{"formula": "cubic ZnTe", "xc": "DFT-r2SCAN", "volume [Å³ per atom]": 28.6, "measured": "volume 28.22 Å³/atom (diffraction)"}
{"formula": "ordered GeS0.5Te0.5", "sg": "Cm, no. 8", "case": "neutral vacant germanium site (Va_Ge) (site 2 of 2), under -2% of biaxial strain in the (100) plane ({0001} on the underlying hexagonal axes), 36-atom cell", "xc": "DFT-PBEsol", "mean outward shift of the defect site's first shell of neighbours [Å]": 0.058, "largest shift of a host atom [Å]": 0.391}
{"formula": "HfCdO3", "sg": "R32, no. 155", "xc": "DFT-PBE", "shear modulus (Hill average) [GPa]": 41.15, "Young's modulus (Hill average) [GPa]": 112.3, "elastic constant C11 [GPa]": 218.4, "elastic constant C12 [GPa]": 131.7, "elastic constant C13 [GPa]": 89.40, "elastic constant C33 [GPa]": 199.6}
{"formula": "TaSi3C3Sn", "sg": "Pmm2", "case": "neutral Sn vacancy, 32-atom cell, from the pure elements", "xc": "PET-OMAD-S (machine-learned potential)", "formation energy [eV]": 2.90}
{"formula": "GeBiSbTe4", "sg": "Cm, no. 8", "xc": "rev-vdW-DF2", "mean spacing of the layers [Å]": 13.88}
{"formula": "Cd2MgSeTe2", "sg": "P3m1, no. 156", "case": "(11-20) surface, 8.9 Å film", "xc": "PBEsol+D3", "ionization energy [eV]": 5.57}
{"formula": "Ta2V3CN4", "sg": "I4/mmm", "case": "(110) surface, 6.3 Å film", "xc": "DFT-PBEsol", "surface energy [J/m²]": 1.42}
{"formula": "PdPtSTe", "sg": "Pmm2", "xc": "DFT-PBEsol", "remark": "doubtful", "density of states within about 0.4 eV of the Fermi level [states/eV per atom]": 0.217}
{"formula": "TiAl2", "sg": "Cmcm", "case": "(001) surface, 7.5 Å film", "xc": "DFT-PBEsol", "work function [eV]": 4.24}
{"formula": "SnZrSe4", "case": "indium-for-tin substitution (In_Sn) in a sheet, 1 in 6", "xc": "DFT-PBE", "work function [eV]": 6.01}
{"formula": "Nb5Se2S2", "sg": "C2/m, no. 12", "xc": "optB88-vdW", "calculated band gap [eV]": 0.00}
{"formula": "Si3CGe2", "sg": "Imm2, no. 44", "case": "(100) surface, 7.2 Å film", "xc": "DFT-PBEsol", "mean distance to the nearest neighbour [Å]": 2.028, "distance between the film's outermost nuclei [Å]": 6.120, "shortest distance between two atoms [Å]": 1.797}
{"formula": "Pd3Rb2Se4", "sg": "Fddd, no. 70", "case": "(010) surface, 5.5 Å film", "xc": "DFT-PBEsol", "surface energy [J/m²]": 0.72}
{"formula": "Ag5Sr", "sg": "P6/mmm, no. 191", "xc": "r2SCAN+rVV10", "density of states within about 0.4 eV of the Fermi level [states/eV per atom]": 0.380}
{"formula": "diamond cubic Si", "sg": "Fd-3m", "case": "(111) surface, 12.6 Å film, hydrogen-capped", "xc": "revPBE", "remark": "doubtful: it includes the strain energy of another functional's geometry", "surface energy relative to the bulk and H2 molecules [J/m²]": 0.122}
{"formula": "ordered Mg0.75Zn0.25O", "sg": "Pm-3m, no. 221", "case": "neutral vacant magnesium site (Va_Mg), 32-atom cell", "xc": "DFT-PBE", "mean outward shift of the defect site's first shell of neighbours [Å]": 0.120, "largest shift of a host atom [Å]": 0.131}
{"formula": "TaWS4", "sg": "P-6m2", "case": "Cl substituting for S (next to 3 Ta), 1 in 16", "xc": "PBE+D3(BJ)", "substitution energy [eV]": -0.55}
{"formula": "NbSiC2", "sg": "R3m, no. 160", "xc": "DFT-PBE", "volume [Å³ per atom]": 12.4}
{"formula": "Cu7Pd", "sg": "Pmmm, no. 47", "case": "neutral copper antisite on the palladium site (Cu_Pd), 32-atom cell, Pd-rich", "xc": "DFT (LDA)", "formation energy [eV]": 0.20}
{"formula": "ZrSSe", "sg": "P-3m1, no. 164", "case": "ultrathin sheet, 1 layer", "xc": "DFT-r2SCAN", "calculated smallest direct gap [eV]": 1.580}
{"formula": "Bi3SbS3Te3", "case": "neutral vacant sulfur site (Va_S) (next to 4 Bi and 2 Sb) in a sheet, 20-atom cell", "xc": "HSE06@PBE", "remark": "doubtful", "electron affinity [eV]": 4.26}
{"formula": "InLiTe2", "sg": "P3m1, no. 156", "case": "(11-20) surface, 4.5 Å film", "xc": "HSE06+D3(BJ)", "electron affinity [eV]": 3.40}
{"formula": "Pd", "sg": "Fm-3m, no. 225", "case": "(001) surface, 3.9 Å film", "xc": "DFT-PBEsol", "density of states within about 0.2 eV of the Fermi level [states/eV per atom]": 2.093}
{"formula": "zinc-blende InP", "sg": "F-43m", "case": "(110) surface, 6.3 Å film", "xc": "DFT-PBE", "calculated smallest direct gap [eV]": 1.149, "measured": "bulk InP (zincblende, F-43m): band gap 1.29 eV (300 K)"}
{"formula": "Cd3Al2SnO8", "sg": "Cm", "xc": "revTPSS", "electron effective mass [electron masses]": 0.20}
{"formula": "InI", "sg": "Cmcm, no. 63", "case": "(010) surface, 6.2 Å film", "xc": "DFT-PBEsol", "mean distance to the nearest neighbour [Å]": 3.184, "distance between the film's outermost nuclei [Å]": 3.558, "shortest distance between two atoms [Å]": 3.184}
{"formula": "AlY2Si2", "sg": "Immm, no. 71", "case": "(100) surface, 6.1 Å film", "xc": "DFT-r2SCAN", "remark": "doubtful", "density of states within about 0.2 eV of the Fermi level [states/eV per atom]": 0.607}
{"formula": "Ta2NbV2C5", "sg": "Immm, no. 71", "case": "(001) surface, 23.0 Å film", "xc": "DFT-PBEsol", "surface energy [J/m²]": 3.79}
{"formula": "MgScB4", "sg": "Pmmm", "case": "neutral Mg vacancy, 24-atom cell", "xc": "DFT-PBEsol", "mean outward shift of the defect site's first shell of neighbours [Å]": 0.005, "largest shift of a host atom [Å]": 0.054}
{"formula": "alpha-SnO", "sg": "P4/nmm", "case": "sheet, 5 layers", "xc": "PBE+D3(BJ)", "calculated band gap [eV]": 0.19, "measured": "SnO (P4/nmm): optical gap 4.2 eV (nanostructure, 1 layer, electron energy-loss onset)"}
{"formula": "ordered In0.5Al0.5As0.5Sb0.5", "sg": "P3m1, no. 156", "case": "tellurium-for-antimony substitution (Te_Sb), 1 in 9", "xc": "DFT-PBEsol", "remark": "doubtful: it includes the strain energy of another functional's geometry", "substitution energy [eV]": -0.12}
{"formula": "AlGaInP3", "sg": "P3m1, no. 156", "xc": "PBE+D3(BJ)", "calculated smallest direct gap [eV]": 1.182}